compound; symmetry; case; theory; result; measured
Fe4Cu3Pt2; Imm2; -; PBEsol; "density of electronic states g(E) within roughly 0.2 eV on either side of the Fermi level 0.729 states/eV per atom; spin polarization near the Fermi level -39.96 %; largest atomic spin magnetic moment 2.682 Bohr magnetons"; -
triclinic C₆Al₂Cl₁₀N₂Te₄; P1̄; -; PET-MAD-S 1.6+D3(BJ) (machine-learned potential); bulk modulus B_0 11 GPa; -
orthorhombic Nb₃Ru; Cmcm; biaxial ε_∥ = +1%, (001) plane; PBEsol; average volume per atom 16.5 Å3/atom; -
cubic Sn₄GaS₈; F4̄3m; -; MS0; average volume per atom 23.8 Å3/atom; -
tetragonal RbBe₄As₃; P4/mmm; -; sX-LDA; calculated direct band gap 1.185 eV; -
cubic LiFe₃C; Pm3̄m; -; MS-PBEl; net magnetic moment μ 1.04 μ_B/atom; -
cubic Ni₂SiO₄; Fd3̄m; biaxial ε_∥ = +1%, (001) plane; PBEsol; "largest atomic spin magnetic moment 1.554 Bohr magnetons; total energy per atom referenced to zero strain 1.962 meV atom⁻¹; avg. in-plane stress (+ = tension) 3.632 GPa"; unstrained Ni2SiO4 (Pnma): ordered moment 2.03 μB (for Ni, 2 K, neutron powder diffraction)
monoclinic Ti₄Pd₃Au; Pm; lattice parameters set to Zr₄Pd₃Au values; r²SCAN+D3(BJ)-ATM; density of electronic states g(E) within roughly 0.2 eV on either side of the Fermi level 1.113 states/eV per atom; -